{"formula": "magnesium germanium nitride (MgGeN₂)", "sg": "P3m1", "case": "(112̄0)-oriented surface, 8.1 Å thick", "xc": "PBE+D3(BJ)", "calculated band gap [eV]": 0.7, "experimental value": "MgGeN2 (Pna21): band gap = 4.28 eV (film, optical transmittance)"}
{"formula": "Cu2Cd Laves phase", "sg": "P63/mmc", "xc": "WC", "density of states within about 0.4 eV of the Fermi level [states/eV per atom]": 0.358}
{"formula": "ZnMgSe₂", "sg": "R3m", "case": "(112̄0)-oriented surface, 16.6 Å thick", "xc": "DFT-PBEsol", "remark": "doubtful: it includes the strain energy of another functional's geometry", "surface energy [J/m2]": 0.4}
{"formula": "zinc-blende iron mononitride", "sg": "F4̄3m", "xc": "DFT-r2SCAN", "density of states within about 0.2 eV of the Fermi level [states/eV per atom]": 0.546, "mean Fermi velocity [10⁵ m/s]": 4.082}
{"formula": "ZnK₄CSe", "sg": "R3m", "case": "(112̄0)-oriented surface, 11.1 Å thick", "xc": "DFT-PBE", "remark": "doubtful", "density of states within about 0.2 eV of the Fermi level [states/eV per atom]": 0.230}
{"formula": "NaLaNi2O4", "sg": "Amm2", "case": "(010) surface, 7.3 Å film", "xc": "DFT-PBE", "remark": "doubtful", "density of states within about 0.2 eV of the Fermi level [states/eV per atom]": 0.316, "largest spin moment on one atom [μB]": 0.529}
{"formula": "CdCs₂Cl₃F", "sg": "I4mm", "xc": "DFT (LDA)", "calculated band gap [eV]": 3.0}
{"formula": "TaNbC2", "sg": "P4/mmm", "xc": "DFT-PBEsol", "volume [Å³/atom]": 11}
{"formula": "BiSc₂O₄Br", "sg": "P4/mmm", "case": "(1 0 1)-oriented surface, 7.2 Å thick", "xc": "DFT-PBE", "electron affinity [eV]": 2.6}
{"formula": "BiSb3S3Te3", "sg": "Cm", "case": "sheet, 2 layers", "xc": "DFT (LDA)", "remark": "doubtful", "ionization potential [eV]": 5.3}
{"formula": "Ga₁₂Ir₃Co", "sg": "Amm2", "xc": "MACE-MPA-0 (machine-learned potential)", "shear modulus (Hill average) [GPa]": 50.47, "Young's modulus (Hill average) [GPa]": 131.7, "highest zone-centre vibration of the computed cell [cm⁻¹]": 285.4, "energy of mixing from IrGa3 and CoGa3 in the P42/mnm structure [meV/atom]": -0.673, "Poisson's ratio (Hill average)": 0.305, "longitudinal speed of sound in a polycrystal [km/s]": 4.526}
{"formula": "tin monoxide (SnO)", "sg": "Pbcm", "case": "2D sheet, 2L", "xc": "HSE06@PBE", "calculated band gap [eV]": 2.8, "experimental value": "SnO (P4/nmm): optical gap = 4.2 eV (nanostructure, 1 layer, electron energy-loss onset)"}
{"formula": "LiZrSiAs", "sg": "P4/nmm", "case": "(1 0 0)-oriented surface, 3.6 Å thick", "xc": "DFT (LDA)", "remark": "doubtful", "density of states within about 0.2 eV of the Fermi level [states/eV per atom]": 0.391}
{"formula": "Al₂GaAs₃", "sg": "P3m1", "case": "neutral As-on-Al antisite (site 2 of 2), calculated in a cell of 24 atoms", "xc": "HSEsol", "calculated gap between filled and empty levels [eV]": 0.207}
{"formula": "VMnAlB2", "sg": "Amm2", "case": "(010) surface, 7.3 Å film", "xc": "DFT-PBEsol", "remark": "doubtful", "surface energy [J/m2]": 3.5}
{"formula": "SrCaTi2O6", "sg": "Fm-3m", "xc": "DFT-PBE", "bulk modulus [GPa]": 174}
{"formula": "Zr₃Se₂S₄", "sg": "P1̄", "xc": "r2SCAN+D3(BJ)", "volume [Å³/atom]": 24}
{"formula": "rock-salt NaF", "sg": "Fm-3m", "case": "(001) surface, 9.4 Å film", "xc": "rSCAN", "ionization potential [eV]": 7.3}
{"formula": "Bi₂As₂S₃Te₃", "case": "2D sheet", "xc": "DFT-PBE", "remark": "doubtful", "ionization potential [eV]": 5.9}
{"formula": "In3GaTe2Se2", "sg": "P3m1", "case": "neutral In-on-Te antisite (next to 3 Ga), 32-atom cell", "xc": "r2SCAN+D3(BJ)", "remark": "doubtful: the moment doesn't fit the electron count, so bands are partly filled on this k-mesh", "net spin moment of the cell [μB]": 0.667, "largest spin moment on one atom [μB]": 0.107}
{"formula": "aluminum oxychloride (AlOCl)", "sg": "Pmmn", "xc": "HSE06@PBE", "calculated band gap [eV]": 7.3}
{"formula": "InAlCdTe₄", "sg": "I4̄", "case": "neutral Al-on-In antisite, 35-atom cell, chemical potentials of the pure elements", "xc": "RPBE", "formation energy [eV]": -0.3}
{"formula": "rock-salt cesium chloride", "case": "(1 1 0)-oriented surface, 9.7 Å thick", "xc": "DFT-PBEsol", "mean distance to the nearest neighbour [Å]": 3.318, "distance between the film's outermost nuclei [Å]": 7.140, "shortest distance between two atoms [Å]": 3.312}
{"formula": "Al₅Ag₂", "sg": "R3̄m", "xc": "PET-MAD-S 1.6 (machine-learned potential)", "bulk modulus [GPa]": 88}